{"formula": "ordered InP0.5Sb0.5", "sg": "#160", "xc": "PET-MAD-S 1.6+D3(BJ) (machine-learned potential)", "formation energy [eV/atom]": -0.23}
{"formula": "kesterite-type CZTSe", "case": "+1% biaxial strain in the (100) plane", "expt.": "unstrained Cu2ZnSnSe4 (I-4): band gap 1.0 eV (direct)", "xc": "DFT (PBEsol)", "theoretical band gap [eV]": 0.00}
{"formula": "magnesium cyanamide (MgCN2)", "sg": "#166", "xc": "DFT (PBE)", "electron effective mass [m_e]": 0.95}
{"formula": "ordered Ga0.5In0.25Al0.25Sb", "sg": "#156", "xc": "PBE+D3", "bulk modulus [GPa]": 47}
{"formula": "ordered Hf0.75Ti0.25O2", "sg": "#25", "xc": "BLYP", "hole mass (harmonic mean over directions) [m_e]": 1.587}
{"formula": "GaAlO3", "sg": "#155", "case": "+4.5% shear strain between [11-20] and [1-100]", "expt.": "GaAlO3 (alloy, R-3c): band gap 6.45 eV (film, XPS energy-loss onset)", "xc": "DFT (LDA)", "theoretical smallest direct gap [eV]": 3.806}
{"formula": "LiPtInGa", "sg": "#216", "xc": "DFT (PBEsol)", "density [g/cm³]": 10.14, "mean distance to the nearest neighbour [Å]": 2.740, "lattice constant a [Å]": 6.327, "mean distance from the In site to its 8 nearest neighbours [Å]": 2.740}
{"formula": "CdSnGe2O7", "sg": "#5", "case": "+2% uniaxial strain along [100], other dimensions held", "xc": "DFT (r2SCAN)", "electron effective mass [m_e]": 0.26}
{"formula": "ordered Cd0.5Zn0.5Cl2", "case": "atomically thin sheet, +2% biaxial strain in its plane", "xc": "HSE06@PBE", "theoretical smallest direct gap [eV]": 5.288}
{"formula": "zirconium disulfide (ZrS2)", "sg": "#141", "expt.": "ZrS2 (hexagonal, P-3m1): formation enthalpy -577.4 kJ/mol (298 K)", "xc": "PET-MAD-S 1.6 (machine-learned potential)", "formation energy [eV/atom]": -1.71}
{"formula": "cubic Laves phase HfV2", "xc": "WC+SOC", "density of states within about 0.2 eV of the Fermi level [states/eV per atom]": 1.959}
{"formula": "indium oxychloride (InOCl)", "case": "atomically thin sheet, +1.2% biaxial strain in its plane", "xc": "hybrid DFT (HSE06)", "electron affinity [eV]": 4.88}
{"formula": "Hf4CN3", "sg": "#166", "xc": "DFT (PBE)", "theoretical band gap [eV]": 0.00}
{"formula": "ordered AlP0.5As0.5", "sg": "#160", "case": "+1.5% uniaxial strain along [11-20], other dimensions held", "xc": "SevenNet-l3i5+D3(BJ) (machine-learned potential)", "energy relative to the unstrained cell [meV/atom]": 2.183, "uniaxial stress, positive in tension [GPa]": 2.153}
{"formula": "BaPbSn2O6", "sg": "P4/mmm", "xc": "SevenNet-0 (machine-learned potential)", "volume [Å³/atom]": 14.4}
{"formula": "Pb2CdSn3Te6", "sg": "P4/mmm", "case": "+0.5% uniaxial strain along [110]", "xc": "DFT (PBE)", "energy relative to the unstrained cell [meV/atom]": 0.263, "uniaxial stress, positive in tension [GPa]": 0.499}
{"formula": "TlTaS3", "sg": "#62", "xc": "DFT (r2SCAN)", "formation energy [eV/atom]": -0.96}
{"formula": "tantalum diselenide (TaSe2)", "case": "atomically thin sheet, -3% uniaxial strain along a shortest lattice vector", "xc": "PET-MAD-S 1.6 (machine-learned potential)", "energy relative to the unstrained cell [meV/atom]": 7.201, "uniaxial stress, positive in tension [N/m]": -2.186}
{"formula": "TiVO4", "sg": "#65", "case": "-1% uniaxial strain along [010]", "xc": "DFT (PBE)", "magnetic moment [μB/atom]": 0.17}
{"formula": "MgZn2S2Se", "sg": "#156", "xc": "DFT (PBE)", "hole mass (harmonic mean over directions) [m_e]": 0.355, "shear modulus (Hill average) [GPa]": 24.85, "Young's modulus (Hill average) [GPa]": 65.54, "elastic constant C11 [GPa]": 101.2, "elastic constant C12 [GPa]": 42.64}
{"formula": "Pb2BiTaO6", "sg": "#25", "xc": "HSE06@PBE", "theoretical band gap [eV]": 2.31}
{"formula": "InNaO", "sg": "#123", "case": "+1.2% biaxial strain in the (001) plane", "xc": "DFT (r2SCAN)", "theoretical band gap [eV]": 0.00}
{"formula": "ScTi3C4", "sg": "#65", "case": "-3% biaxial strain in the (010) plane", "xc": "DFT (PBEsol)", "lattice constant a [Å]": 6.001, "lattice constant b [Å]": 8.856, "lattice constant c [Å]": 2.991, "density [g/cm³]": 4.943, "mean distance to the nearest neighbour [Å]": 2.107, "shortest distance from Sc to its first shell of neighbours [Å]": 2.167}
{"formula": "AlB3N4", "sg": "P-6m2", "case": "at 2 GPa", "xc": "GFN1-xTB (tight binding)", "volume [Å³/atom]": 10.5}